First-principles data

| formula | space group | case | theory | remark | result | observed |
|---|---|---|---|---|---|---|
| C12H4Br4O2 | P2_1/c | - | r2SCAN+D3(BJ) | - | unit cell dimension a 4.882 angstrom; length of lattice vector b 10.59 angstrom; lattice parameter c 12.62 angstrom; ρ 2.617 g/cm^3; mean nearest-neighbor separation 1.331 angstrom; β angle of the conventional unit cell 103.6 degrees | - |
| Ta2O5 | C2/m | -2.25% (010) biaxial strain | DFT-HSE06 | - | unit cell dimension a 8.415 angstrom; length of lattice vector b 6.810 angstrom; lattice parameter c 5.751 angstrom; ρ 5.964 g/cm^3; mean nearest-neighbor separation 1.870 angstrom; shortest bond length from Ta to its first coordination sphere 1.850 angstrom | unstrained Ta2O5 (orthorhombic): density = 8.02 g/cm³ (theoretical density) |
| Cr6FeCoB4 | Amm2 | -1.6% (001) biaxial strain | DFT-r2SCAN | - | unit cell dimension a 4.114 angstrom; length of lattice vector b 6.990 angstrom; lattice parameter c 7.314 angstrom; ρ 7.422 g/cm^3; mean nearest-neighbor separation 2.114 angstrom; shortest bond length from B to its first coordination sphere 2.032 angstrom | - |
| GeIBr2 | C2/m | P = 1 GPa | HSE06+D3 | - | unit cell dimension a 6.908 angstrom; length of lattice vector b 11.47 angstrom; lattice parameter c 7.810 angstrom; ρ 4.106 g/cm^3; mean nearest-neighbor separation 2.339 angstrom; shortest bond length from Ge to its first coordination sphere 2.291 angstrom | - |
| LaZnGe | P63/mmc | - | DFT-PBEsol | - | unit cell dimension a 4.231 angstrom; lattice parameter c 8.646 angstrom; ρ 6.862 g/cm^3; mean nearest-neighbor separation 2.716 angstrom | - |
| L12 FePt3 | Pm-3m | uniaxially strained by +0.8% along [111] | DFT-r2SCAN | not the ground state | unit cell dimension a 3.895 angstrom; ρ 18.02 g/cm^3; mean nearest-neighbor separation 2.745 angstrom; shortest bond length from Pt to its first coordination sphere 2.745 angstrom; maximum first-shell Pt–neighbour separation r_max 2.763 angstrom; mean lateral strain ε_lat -0.235 % | unstrained FePt3 (L1_2, Pm-3m): a = 3.87 Å; unstrained FePt3 (isoferroplatinum, Pm-3m): density = 18.42 g/cm³ (calculated from X-ray cell) |
| Sr3V2O8 | R-3m | - | DFT-HSE06 | - | unit cell dimension a 5.643 angstrom; lattice parameter c 20.06 angstrom; ρ 4.438 g/cm^3; mean nearest-neighbor separation 1.878 angstrom | a = 5.619, c = 20.105 Å (powder, 295 K, combined X-ray and neutron Rietveld refinement) |
| tetragonal scheelite BiVO4 | I4_1/a | -0.8% (001) biaxial strain | DFT-HSE06 | - | unit cell dimension a 5.069 angstrom; lattice parameter c 11.74 angstrom; ρ 7.134 g/cm^3; mean nearest-neighbor separation 1.825 angstrom; shortest bond length from O to its first coordination sphere 1.708 angstrom; maximum first-shell O–neighbour separation r_max 1.708 angstrom | unstrained BiVO4 (pucherite, Pbcn): density = 6.57 g/cm³ (calculated from X-ray cell); unstrained BiVO4 (tetragonal scheelite type, I41/a): a = 5.147, c = 11.722 Å |
| TeSe | P1 | - | DFT-PBEsol | - | unit cell dimension a 4.112 angstrom; length of lattice vector b 4.146 angstrom; lattice parameter c 11.09 angstrom; ρ 6.248 g/cm^3; mean nearest-neighbor separation 2.615 angstrom; shortest interatomic distance involving Te 2.659 angstrom | - |
| beta-YbBO3 | - | - | DFT-r2SCAN | - | unit cell dimension a 4.903 angstrom; lattice parameter c 16.10 angstrom; ρ 6.891 g/cm^3; mean nearest-neighbor separation 1.549 angstrom | - |
| Ir8Ni | I4/mmm | +1% biaxial strain in the (110) plane | DFT-r2SCAN | - | unit cell dimension a 8.111 angstrom; lattice parameter c 3.863 angstrom; ρ 20.87 g/cm^3; mean nearest-neighbor separation 2.697 angstrom; shortest bond length from Ir to its first coordination sphere 2.695 angstrom; maximum first-shell Ir–neighbour separation r_max 2.741 angstrom | - |
| BaO6Br2 | C2/c | - | DFT-r2SCAN | - | unit cell dimension a 12.35 angstrom; length of lattice vector b 7.993 angstrom; lattice parameter c 8.580 angstrom; ρ 3.993 g/cm^3; mean nearest-neighbor separation 1.787 angstrom; β angle of the conventional unit cell 129.5 degrees | a = 13.315, b = 7.902, c = 8.58 Å (single crystal, single-crystal X-ray diffraction, on the paper's own axes) |
| Ta5Cr2 | R-3m | -0.75% biaxial strain in the (0001) plane | DFT-r2SCAN | - | unit cell dimension a 4.494 angstrom; lattice parameter c 19.26 angstrom; ρ 14.92 g/cm^3; mean nearest-neighbor separation 2.642 angstrom; shortest bond length from Ta to its first coordination sphere 2.610 angstrom; maximum first-shell Ta–neighbour separation r_max 3.207 angstrom | - |
| As2Se3 | Pnma | - | r2SCAN+D3(BJ) | - | unit cell dimension a 11.74 angstrom; length of lattice vector b 3.710 angstrom; lattice parameter c 11.33 angstrom; ρ 5.203 g/cm^3; mean nearest-neighbor separation 2.425 angstrom | As2Se3 (monoclinic, P21/c): density = 4.85 g/cm³ (single crystal, 293 K) |
| Eu6Ir2N6O | R-3 | - | PBE+U | - | unit cell dimension a 7.594 angstrom; lattice parameter c 15.99 angstrom | - |
| Fe10Si | C2/m | FM state | DFT-PBEsol | - | unit cell dimension a 11.48 angstrom; length of lattice vector b 3.934 angstrom; lattice parameter c 6.079 angstrom; ρ 8.221 g/cm^3; mean nearest-neighbor separation 2.393 angstrom; β angle of the conventional unit cell 120.3 degrees | - |
| Ti2Sn | P6_3/mmc | uniaxially strained by +3% along [11-20] | DFT-r2SCAN | - | unit cell dimension a 4.724 angstrom; lattice parameter c 5.609 angstrom; ρ 6.440 g/cm^3; mean nearest-neighbor separation 2.759 angstrom; shortest bond length from Sn to its first coordination sphere 2.736 angstrom; maximum first-shell Sn–neighbour separation r_max 3.120 angstrom | unstrained Ti2Sn (P63/mmc): a = 4.653, c = 5.7 Å (diffraction) |
| Fe2Co7Pt3 | Cm | -3% (001) biaxial strain | DFT-PBEsol | - | unit cell dimension a 12.81 angstrom; length of lattice vector b 2.538 angstrom; lattice parameter c 8.486 angstrom; ρ 13.36 g/cm^3; mean nearest-neighbor separation 2.400 angstrom; shortest bond length from Co to its first coordination sphere 2.331 angstrom | - |
| NiPd4In | Cmmm | P = 6 GPa | DFT-r2SCAN | - | unit cell dimension a 3.959 angstrom; length of lattice vector b 11.11 angstrom; lattice parameter c 3.953 angstrom; ρ 11.45 g/cm^3; mean nearest-neighbor separation 2.678 angstrom; shortest bond length from Pd to its first coordination sphere 2.677 angstrom | - |
| Rb3KCu2Sb2 | Pm | uniaxially strained by -3.6% along [100] | DFT-r2SCAN | - | unit cell dimension a 6.306 angstrom; length of lattice vector b 6.505 angstrom; lattice parameter c 7.221 angstrom; ρ 3.932 g/cm^3; mean nearest-neighbor separation 3.051 angstrom; shortest bond length from K to its first coordination sphere 3.622 angstrom | - |
| HfRh5 | Cmmm | +1.5% (100) biaxial strain | DFT-r2SCAN | - | unit cell dimension a 3.806 angstrom; length of lattice vector b 11.92 angstrom; lattice parameter c 3.928 angstrom; ρ 12.92 g/cm^3; mean nearest-neighbor separation 2.710 angstrom; shortest bond length from Hf to its first coordination sphere 2.735 angstrom | - |
| Co6PtGe4 | P3m1 | - | DFT-PBEsol | - | unit cell dimension a 3.949 angstrom; lattice parameter c 10.39 angstrom; ρ 9.927 g/cm^3; mean nearest-neighbor separation 2.340 angstrom; shortest bond length from Co to its first coordination sphere 2.281 angstrom; maximum first-shell Co–neighbour separation r_max 2.977 angstrom | - |
| Ag2O3 | Fdd2 | -2% biaxial strain in the (100) plane | DFT-r2SCAN | - | unit cell dimension a 10.67 angstrom; length of lattice vector b 12.66 angstrom; lattice parameter c 3.607 angstrom; ρ 7.189 g/cm^3; mean nearest-neighbor separation 1.980 angstrom; shortest bond length from Ag to its first coordination sphere 1.962 angstrom | Ag2O3 (Fdd2): a = 10.49, b = 12.869, c = 3.664 Å (diffraction, on the paper's own axes); unstrained Ag2O3 (Fdd2): density = 7.084 g/cm³ |
| FePd5 | Cmmm | - | DFT-PBEsol | - | unit cell dimension a 3.828 angstrom; length of lattice vector b 11.45 angstrom; lattice parameter c 3.881 angstrom; ρ 11.48 g/cm^3; mean nearest-neighbor separation 2.672 angstrom | - |